Calculated properties

formula & space group & case & lab value & functional & remark & result \\
\hline
Fe3Pt & - & (111) film, about 11 Å thick & - & revPBE & - & near-Fermi-level density of states (DOS, window half-width ≈ 0.2 eV) 1.136 states/eV per atom; spin polarisation near the Fermi level -69.86 %; largest local magnetic moment (spin contribution) 2.904 μB \\
GaAl3As4 & Pm & neutral O in an interstitial position, periodic cell with 32 atoms & - & DFT (PBE) & - & max. displacement of host atoms 0.544 Å \\
IrSn2 & Fm-3m & (111) surface, 11.0 Å thick & - & DFT-LDA & - & near-Fermi-level density of states (DOS, window half-width ≈ 0.2 eV) 0.640 states/eV per atom \\
Al4PAs3 & R3m & O replacing P, substituted fraction x = 1/4 & - & SevenNet-l3i5 (machine-learned potential) & - & substitution energy -1.25 eV \\
2H-WTe2 & P63/mmc & atomically thin sheet, 4-layer & - & HSE06@PBE & - & theoretical lowest direct bandgap 1.556 eV \\
Si7C & P-43m & - & - & DFT-LDA & - & near-Fermi-level density of states (DOS, window half-width ≈ 0.4 eV) 0.082 states/eV per atom; ΔH_mix from the Fd-3m end members C and Si 178.4 meV per atom \\
In2GaAsSb2 & Imm2 & - & - & DFT (PBE) & without LO-TO splitting & highest optical phonon frequency at Γ 210 cm⁻¹ \\
CdZnS2 & R3m & (11-20) surface, 6.0 Å thick & - & DFT (PBE) & - & ionization potential (IP) 5.97 eV \\
SnGeHf2O6 & - & Zr replacing Hf in a sheet, substituted fraction x = 1/6 & - & optB88-vdW & doubtful & ionization potential (IP) 5.99 eV \\
TiO2(B) & C2/m & (110) surface, 7.1 Å film & TiO2 (P42/mnm): ionisation energy 8.2 eV ((110) face) & DFT (PBEsol) & - & ionization potential (IP) 7.37 eV \\
Co2C & Pnnm & (100) surface, 8.6 Å thick & - & WC & - & net magnetization 0.28 Bohr magnetons per atom \\
Rb3Cl2Br & P-6m2 & Se replacing Br, substituted fraction x = 1/4 & - & PW91 & doubtful: it includes the strain energy of another functional's geometry & substitution energy 2.96 eV \\
CdMnSe2 & R3m & (11-20) surface, 6.4 Å thick & - & DFT (PBE) & - & largest local magnetic moment (spin contribution) 4.308 μB \\
YGaAlN3 & P21 & (100) surface, 15.3 Å thick & - & DFT (PBE) & - & CBM depth below vacuum 1.81 eV \\
RuRhCoAl3 & Amm2 & (010) surface, 4.1 Å thick & - & DFT (PBE) & - & work function Φ 4.56 eV \\
orthorhombic InS & - & (001) surface, 3.9 Å thick & - & DFT (PBEsol) & - & ionization potential (IP) 5.56 eV \\
Si6CGe5 & Pmm2 & Sb replacing Si (site 2 of 4), substituted fraction x = 1/12 & - & DFT (PBE) & doubtful & substitution energy 0.09 eV \\
Zr2CN & Pmmm & S replacing N, in-plane biaxial strain of +3%, (100) orientation (pseudocubic {110}), 1-in-8 substitution & - & RPBE & - & near-Fermi-level density of states (DOS, window half-width ≈ 0.4 eV) 0.268 states/eV per atom \\
Sc2AlCu & P4/mmm & - & - & r2SCAN meta-GGA & - & near-Fermi-level density of states (DOS, window half-width ≈ 0.4 eV) 0.704 states/eV per atom; mixing enthalpy with respect to Pm-3m ScCu and Pm-3m ScAl 26.77 meV per atom \\
petříčekite (CuSe2) & - & neutral Se on the Cu site, supercell of 24 atoms, under selenium-rich conditions & - & PET-OMat-S (machine-learned potential) & - & defect formation energy 1.08 eV \\
TaMoN2 & P-3m1 & (10-10) surface, 10.0 Å thick & - & optB88-vdW & - & work function Φ 4.47 eV \\
CdI2-type FeBr2 & - & atomically thin sheet, 1L & - & rev-vdW-DF2 & - & net magnetization 1.33 Bohr magnetons per atom \\
GeSi2N4 & P21/m & O replacing N (site 4 of 4), substituted fraction x = 1/16 & - & MACE-MPA-0 (machine-learned potential) & - & substitution energy -1.90 eV \\
AuCuSn2 & P-3m1 & (10-10) surface, 14.7 Å thick & - & DFT (PBEsol) & - & work function Φ 4.33 eV \\
1T-HfS2 & - & atomically thin sheet, 1L & - & DFT-LDA & - & CBM depth below vacuum 5.48 eV \\
ZnO & - & (11-20) surface, 9.9 Å thick & bulk ZnO (P63mc): band gap 3.4 eV (0 K) & DFT (PBE) & - & theoretical band gap 1.23 eV \\
Fe3NiB2 & Fmm2 & - & - & PET-OMat-S (machine-learned potential) & - & frequency of the lowest Γ-point optical mode (negative values denote imaginary frequencies) 91.65 cm⁻¹ \\
orthorhombic CaCl2 & Pnnm & - & formation enthalpy -795 kJ/mol (standard enthalpy, from Born-Haber cycle data) & DFT (PBEsol) & - & ΔEf -2.46 eV/atom \\
O3-NaRhO2 & R-3m & Ni replacing Rh, doped at 1 in 7, biaxially strained by +0.75% in the (0001) plane & - & DFT (PBEsol) & - & lattice parameter a 3.145 Å; c-axis length 15.11 Å; mean distance between the dopant and its 6 nearest neighbours 2.090 Å; change in cell volume per atom -0.107 % \\
molybdenite (MoS2) & P63/mmc & In replacing Mo, doped at 1 in 8, biaxially strained by +1% in the (0001) plane & - & DFT-LDA & doubtful & net magnetic moment of the simulation cell (spin only) 0.000 μB; largest local magnetic moment (spin contribution) 0.000 μB \\
Pd6Ge2Si & P3 & Al replacing Ge (9-fold site), substituted fraction x = 1/6 & - & DFT (PBEsol) & - & near-Fermi-level density of states (DOS, window half-width ≈ 0.4 eV) 0.265 states/eV per atom \\
TaZrN & - & film, in (100) orientation,, approximately 8 Å thick, with Hf on the outermost Zr sites & - & DFT (PBE) & - & work function Φ 3.92 eV \\